Simulation summary

Calculations on the point defect Sb_Sn in Sn2In2AgAu7 [C2/m] (1 in 4) with DFT (r2SCAN) yield a lattice constant a of 5.619 Å, a lattice constant b of 5.618 Å, a lattice constant c of 17.29 Å, a mean distance from the doped site to its 5 nearest neighbours of 2.834 Å and a change in volume per atom of 0.224 %.

Calculations on the point defect Te_Nb in scheelite NbYO4 (10% Te) with hybrid DFT (HSE06) yield a lattice constant a of 5.195 Å, a lattice constant c of 11.00 Å, a mean distance from the doped site to its 4 nearest neighbours of 1.938 Å and a change in volume per atom of 0.486 %.

With DFT (r2SCAN), we obtain for the point defect Hf_Ta (site 1 of 2) in ordered TiTa0.5Nb0.5C [P3m1] (25% Hf) a lattice constant a of 3.096 Å, a lattice constant c of 19.81 Å, a mean distance from the doped site to its 3 nearest neighbours of 2.249 Å and a change in volume per atom of 1.027 %.

With DFT (r2SCAN), we obtain for Ir2HfY [P4/mmm] a lattice constant a of 3.215 Å and a lattice constant c of 7.219 Å.

Calculations on the point defect Cr_Ta in TaHfSe2Te2 [Cm] (16.7% Cr) with r2SCAN+rVV10 yield a lattice constant a of 14.57 Å, a lattice constant b of 3.728 Å, a lattice constant c of 6.456 Å, a mean distance from the doped site to its 6 nearest neighbours of 2.667 Å and a change in volume per atom of 0.571 %.

With DFT (r2SCAN), we obtain for the point defect Au_Ni (next to 4 Mo and 8 Pt) in Ni3Pt4Mo [C2/m] (1 in 12) a lattice constant a of 5.443 Å, a lattice constant b of 5.449 Å, a lattice constant c of 7.975 Å, a mean distance from the doped site to its 12 nearest neighbours of 2.766 Å and a change in volume per atom of 1.731 %.

With hybrid DFT (HSE06), we obtain for zircon-type VLuO4 [I41/amd] a lattice constant a of 7.036 Å, a lattice constant c of 6.210 Å, a density of 6.264 g/cm³, a mean distance to the nearest neighbour of 1.789 Å and a shortest distance between two atoms of 1.694 Å. Experimentally, VLuO4 (I41/amd) has a = 7.024, c = 6.229 Å (single crystal, 296 K, single-crystal XRD) and a density of 6.23 g/cm³ (zircon type).

With DFT-PBEsol, we obtain for the point defect Ir_Ti in ilmenite TiNiO3 [R-3] (1 in 8) (remark: not the ground state) a lattice constant a of 4.980 Å, a lattice constant c of 13.66 Å, a mean distance from the doped site to its 6 nearest neighbours of 2.023 Å and a change in volume per atom of -0.077 %.

Calculations on Pb substituting for Sb (next to 4 Se and 2 Te) in Bi4Sb2Se4Te5 [P1] (1 in 4) with r2SCAN+D3(BJ) yield a lattice constant a of 4.242 Å, a lattice constant b of 10.46 Å, a lattice constant c of 11.28 Å, a mean distance from the doped site to its 6 nearest neighbours of 3.099 Å and a change in volume per atom of -0.174 %.

With hybrid DFT (HSE06), we obtain for PdRb2I6 [I4/m] a lattice constant a of 7.974 Å, a lattice constant c of 11.77 Å, a density of 4.611 g/cm³, a mean distance to the nearest neighbour of 2.940 Å and a shortest distance between two atoms of 2.679 Å.

With DFT-PBEsol, we obtain for ZnBe3Te4 [P-43m] a lattice constant a of 5.730 Å, a density of 5.321 g/cm³, a mean distance to the nearest neighbour of 2.466 Å and a mean distance from Te to its 4 nearest neighbours of 2.482 Å.

With DFT-PBEsol, we obtain for Sn5InO3F3Br3 [P1] (close pair) a lattice constant a of 8.061 Å, a lattice constant b of 9.107 Å, a lattice constant c of 8.748 Å and a shortest distance between the two In atoms of 3.569 Å.

Calculations on the point defect I_Te in Pd2Te3 [R-3c] (1 in 18) with DFT-PBEsol yield a lattice constant a of 7.140 Å, a lattice constant c of 16.28 Å, a mean distance from the doped site to its 4 nearest neighbours of 2.827 Å and a change in volume per atom of 0.832 %.

Calculations on the point defect Fe_Co in VCo [Pm-3m] (1 in 16) with DFT (r2SCAN) yield a lattice constant a of 2.888 Å, a mean distance from the doped site to its 8 nearest neighbours of 2.497 Å and a change in volume per atom of -0.055 %.

With DFT-PBEsol, we obtain for the point defect Ir_Fe (next to 8 Fe) in gupeiite (Fe3Si) (1 in 24) a lattice constant a of 5.553 Å, a mean distance from the doped site to its 8 nearest neighbours of 2.442 Å and a change in volume per atom of 1.357 %.

With DFT (r2SCAN), we obtain for the point defect Na_Sr in Al3Sr3Ge2SbO14 [P321] (1 in 6) a lattice constant a of 8.319 Å, a lattice constant c of 5.034 Å, a mean distance from the doped site to its 8 nearest neighbours of 2.724 Å and a change in volume per atom of -0.131 %.

With DFT (r2SCAN), we obtain for Ag2Pd17ZnZr4 [I4mm] a lattice constant a of 5.695 Å and a lattice constant c of 23.46 Å.

Calculations on F substituting for O (next to 3 Sc and 1 Zn) in ScZnGaO4 [R3m] (1 in 16) with DFT (r2SCAN) yield a lattice constant a of 3.304 Å, a lattice constant c of 25.78 Å, a mean distance from the doped site to its 4 nearest neighbours of 2.273 Å and a change in volume per atom of 2.266 %.

Calculations on NbTi4ZrN6 [P2/m] with DFT (r2SCAN) yield a lattice constant a of 4.342 Å, a lattice constant b of 4.343 Å and a lattice constant c of 6.866 Å.

Calculations on the point defect Si_Ga (site 2 of 5) in Ga5InN5As [Cm] (1 in 15) with DFT (r2SCAN) yield a lattice constant a of 12.61 Å, a lattice constant b of 3.366 Å, a lattice constant c of 8.060 Å, a mean distance from the doped site to its 3 nearest neighbours of 1.791 Å and a change in volume per atom of 0.709 %.

With DFT (r2SCAN), we obtain for Al3Ca4Si [Pmm2] a lattice constant a of 4.296 Å, a lattice constant b of 4.425 Å and a lattice constant c of 11.42 Å.

With DFT (r2SCAN), we obtain for Ba6SSe5 [C2/m] a lattice constant a of 8.096 Å, a lattice constant b of 14.02 Å and a lattice constant c of 8.095 Å.

Calculations on Ni2PtFe6 [C2/m] with DFT-PBEsol yield a lattice constant a of 11.16 Å, a lattice constant b of 3.561 Å and a lattice constant c of 5.575 Å.

Calculations on NiPt2Y3 [P21/m] with DFT (r2SCAN) yield a lattice constant a of 5.531 Å, a lattice constant b of 4.380 Å and a lattice constant c of 10.74 Å.